Computed values

r2SCAN predicts that Ni₄YbP₂ (P4₂/mnm) has a formation energy of -0.82 eV/atom.
r2SCAN predicts that AlAg₃ (R3̄m) has a formation energy of -0.02 eV/atom.
SCAN predicts that Li₂TeO₄ (P4₁22) has a formation energy of -1.75 eV/atom.
rev-vdW-DF2 predicts that CuRh₅ (P4/mmm) (remark: doubtful: it includes the strain energy of another functional's geometry) has a formation energy of 0.04 eV/atom.
r²SCAN+rVV10 predicts that WSnS2Te2 (Cm) has a formation energy of -0.17 eV/atom.
optB88-vdW predicts that SnCuRhTi (F4̄3m) (remark: doubtful: it includes the strain energy of another functional's geometry) has a formation energy of -0.26 eV/atom.
In experiments on NiTi (Pm-3m), the formation enthalpy is -0.3223 eV/atom (solution calorimetry in liquid Al). r²SCAN+rVV10 predicts that NiTi (Pnma) has a formation energy of -0.41 eV/atom.
PBEsol+D3 gives AgCu₃Ca₄Te₄F₄ (I4̄2m) (remark: doubtful: it includes the strain energy of another functional's geometry) a formation energy of -1.93 eV/atom.